Q: What does GGA-PBE give for Mg4CuGaO6 [P2/m]?
A: The electron effective mass is 0.64 m_e.

Q: What does r²SCAN+SOC give for tetragonal HfZrO4 [P-4m2] (remark: without LO-TO splitting)?
A: The maximum zone-center phonon frequency (no LO-TO splitting) is 660 cm-1.

Q: What does GGA-PBEsol give for HfTiCN [P4/mmm] (on the lattice of HfZrCN)?
A: The lowest optical phonon frequency at Γ (imaginary shown as negative) is 188.9 cm-1.

Q: What does GGA-PBE give for trigonal Al8P3As2Sb3 [P3m1]?
A: The E_f is -0.35 eV per atom.

Q: What does PET-OMat-S (machine-learned potential) give for TiNbMo2 [C2/m]?
A: The G_Hill is 42.26 GPa, the Young's modulus (Voigt–Reuss–Hill average) is 117.9 GPa, the ν_H is 0.395, the v_L (polycrystal) is 5.391 km s⁻¹, the polycrystalline transverse sound velocity is 2.244 km s⁻¹ and the elastic Debye temperature θ_D is 297.2 K.

Q: What does DFT-LDA give for tetragonal SrZnF4 [P4/mmm] (remark: doubtful)?
A: The hole eff. mass (directional harmonic avg.) is 1.790 m_e.

Task: estimate the rigid-ion Morse (force field) result for monoclinic Ge2ZrTiO8 [P2] (biaxially strained by +0.75% in the (001) plane).
Answer: V/N 11.6 Å³/atom

Q: What does DFT-LDA give for trigonal W3FeB8 [P3m1]?
A: The D(E) averaged from about 0.4 eV below to about 0.4 eV above E_F is 0.318 states/eV per atom, the spin polarization near the Fermi level is -16.96 % and the largest on-site spin moment is 1.290 μ_B.

Task: estimate the PET-OMat-S (machine-learned potential) result for Ca3Cu2FeO6 [P4/mmm] (+1.5% biaxial strain in the (001) plane).
Answer: strain energy per atom 5.771 meV atom⁻¹ and average of the two in-plane principal stresses (tension taken as positive) 5.040 GPa

Task: estimate the PBE+U result for triclinic RbMnO2 [P1].
Answer: magnetic moment 0.00 μB/atom

Q: What does HSE give for HgCd3S2Se2 [P3m1]?
A: The calculated energy band gap is 0.88 eV.

Task: estimate the GGA-PBE result for monoclinic MgCd3S3Se [Pm].
Answer: electron effective mass 0.15 m_e

Task: estimate the GGA-PBE result for monoclinic Li2PdO2 [C2].
Answer: E_f -1.27 eV per atom

Q: What does r²SCAN give for akimotoite (MgSiO3) [R-3] (+3% biaxial strain in the (0001) plane, other dimensions held)?
A: The lowest optical phonon frequency at Γ (imaginary shown as negative) is 263.4 cm-1.

Q: What does GGA-PBE give for B1 NaBr ((111) biaxial strain, ε_∥ = +1.5%, ε_⊥ = 0)?
A: The mean nearest-neighbour distance is 3.041 Å, the min. Na–1NN distance is 3.041 Å and the longest Na bond length in the first coordination shell is 3.041 Å.

Q: What does EAM (force field) give for orthorhombic Fe3Co4Pt [Cmmm] (uniaxial ε_[001] = +2.4%, ε_⊥ = 0) (remark: doubtful: it relaxed to a cell whose proportions differ from the given one's by over 8%)?
A: The strain energy per atom is 7.162 meV atom⁻¹ and the stress along the uniaxial loading direction (positive for tension) is 8.158 GPa.

Q: What does GW (G0W0@PBE) give for rutile HfO2 [P42/mnm]?
A: The calculated lowest direct bandgap is 5.656 eV.
When HfO2 (monoclinic, P21/c) is measured, the smallest direct gap is 5.61 eV (powder, 300 K, diffuse reflectance).

Task: estimate the r²SCAN result for tetragonal NaLaHf2O6 [P4/mmm].
Answer: calculated lowest direct bandgap 4.244 eV

Q: What does rVV10 give for Pb2LaTaO6 [Pmm2]?
A: The crystallographic density D_x is 7.784 g cm⁻³, the mean nearest-neighbour distance is 2.112 Å, the lattice parameter along the a axis is 4.025 Å, the unit-cell parameter b is 8.056 Å, the c-axis lattice parameter is 5.462 Å and the mean bond length between the La site and its 5 nearest neighbours is 2.341 Å.

Q: What does GFN1-xTB (tight binding) give for InGaN2 [Cm] (+3% uniaxial strain along [100])?
A: The V/N is 15.1 Å³/atom.

Q: What does GGA-PBE give for rhombohedral LaNdH6 [R-3m] (uniaxial ε_[11-20] = -3%, ε_⊥ = 0) (remark: doubtful)?
A: The D(E) averaged from about 0.2 eV below to about 0.2 eV above E_F is 0.163 states/eV per atom and the spin polarization near the Fermi level is 85.94 %.

Q: What does PET-OMat-S+D3(BJ) (machine-learned potential) give for orthorhombic ZnGeP2 [Pna21]?
A: The V/N is 19.8 Å³/atom.
Measurements on ZnGeP2 (I-42d) find a volume of 20.05 Å³/atom (diffraction).

Task: estimate the HSE result for tetragonal Sr2PbTiO6 [P4/mmm].
Answer: calculated energy band gap 1.40 eV

Task: estimate the r²SCAN result for BaMgTe2O7 [Ama2].
Answer: V/N 14.1 Å³/atom
Experimentally, BaMgTe2O7 (Ama2) has a volume of 14.04 Å³/atom (296 K, diffraction).

Task: estimate the PET-OMAD-S (machine-learned potential) result for tetragonal Ba2CaMoO6 [I4/m].
Answer: bulk modulus 116 GPa

Q: What does rigid-ion Morse (force field) give for 3R-CuAlO2 (biaxially strained by +1.6% in the (0001) plane)?
A: The V/N is 10.1 Å³/atom.
In experiments on unstrained CuAlO2 (R-3m), the volume is 10.04 Å³/atom (diffraction).

Q: What does HSE06@PBE give for wurtzite MgTe [P63mc] (-1.5% biaxial strain in the (10-10) plane)?
A: The calculated lowest direct bandgap is 3.148 eV.
Measurements on unstrained MgTe (β, wurtzite, P63mc) find a band gap of 3.49 eV (direct).

Q: What does GGA-PBEsol give for monoclinic PtIr2CoSi4 [Pm]?
A: The mean bond length between the Ir site and its 10 nearest neighbours is 2.612 Å.

Q: What does PBE+D3(BJ) give for rock-salt LuS?
A: The V/N is 18.6 Å³/atom.
When LuS (Fm-3m) is measured, the volume is 19.12 Å³/atom (diffraction).

Task: estimate the PBE0 result for GaSb (biaxially strained by +1.5% in the (001) plane) (remark: doubtful: the run may have ended in a false, metastable or unconverged electronic or spin state).
Answer: calculated energy band gap 0.00 eV
In the lab, unstrained GaSb (sphalerite, F-43m) shows a band gap of 0.68 eV (298 K).

Q: What does r²SCAN give for orthorhombic Cd2GaTaBi4 [Pmm2] (remark: without LO-TO splitting)?
A: The maximum zone-center phonon frequency (no LO-TO splitting) is 179 cm-1.

Task: estimate the PET-OMat-S (machine-learned potential) result for orthorhombic NbZr2MoB8 [Pmmm].
Answer: G_Hill 199.7 GPa, Young's modulus (Voigt–Reuss–Hill average) 474.4 GPa, ν_H 0.188, v_L (polycrystal) 8.900 km s⁻¹, polycrystalline transverse sound velocity 5.518 km s⁻¹ and elastic Debye temperature θ_D 850.5 K